{"formula": "Cr1 F6 Sb1", "sg": "R-3", "xc": "PBEsol+U", "mean atomic volume [Å^3/atom]": 13.8}
{"formula": "HfWSi", "sg": "Ima2", "xc": "vdW-DF-C09", "mean atomic volume [Å^3/atom]": 16.2}
{"formula": "columbite TiO2", "xc": "HSE06", "mean atomic volume [Å^3/atom]": 10.1, "lab value": "TiO2 (P42/mnm): volume = 10.41 Å³/atom (diffraction)"}
{"formula": "Mg2 N1 O1 Sc6", "sg": "Fm-3m", "xc": "MS0", "mean atomic volume [Å^3/atom]": 18.4}
{"formula": "Au1 Ba1 Zn2", "sg": "R-3m", "xc": "r²SCAN", "mean atomic volume [Å^3/atom]": 25.0}
{"formula": "O6 Sb2 Sn1 Sr1", "sg": "R3", "case": "at 4 gigapascals", "xc": "PBEsol", "mean atomic volume [Å^3/atom]": 14.4}
{"formula": "ordered Cd0.75Hg0.25Se", "sg": "R3m", "xc": "HSE06", "mean atomic volume [Å^3/atom]": 29.1}
{"formula": "O4 Tl3 V1", "sg": "Imm2", "case": "-0.75% [100] uniaxial strain", "xc": "MACE-MPA-0 (machine-learned potential)", "mean atomic volume [Å^3/atom]": 22.1}
{"formula": "N1 Ni1 Si2 Sr1 Zn1", "sg": "F222", "xc": "r²SCAN", "mean atomic volume [Å^3/atom]": 15.5}
{"formula": "2H-WTe2", "sg": "P63/mmc", "case": "(0001)-plane biaxial strain: +2.4%", "xc": "r2SCAN+rVV10", "mean atomic volume [Å^3/atom]": 26.6}
{"formula": "Cs2 I4 In1 Li1", "sg": "P2/m", "xc": "mBEEF", "remark": "doubtful: it relaxed to a cell whose proportions differ from the given one's by over 8%", "mean atomic volume [Å^3/atom]": 49.1}
{"formula": "ZrTiSi", "sg": "Fmmm", "xc": "PBEsol", "mean atomic volume [Å^3/atom]": 16.9}
{"formula": "O1 Sb1", "sg": "P-3m1", "xc": "r2SCAN+D3(BJ)", "mean atomic volume [Å^3/atom]": 18.1}
{"formula": "O5 Sc2 Sr3 Te1", "sg": "P4/mmm", "xc": "PBEsol", "mean atomic volume [Å^3/atom]": 16.9}
{"formula": "ordered Cd0.4Zn0.6O", "sg": "Cm", "case": "-2.4% [100] uniaxial strain", "xc": "HSE06", "mean atomic volume [Å^3/atom]": 13.4}
{"formula": "C2 Mo3 N3 Ta2", "sg": "P-6m2", "xc": "r2SCAN+D3(BJ)", "mean atomic volume [Å^3/atom]": 10.4}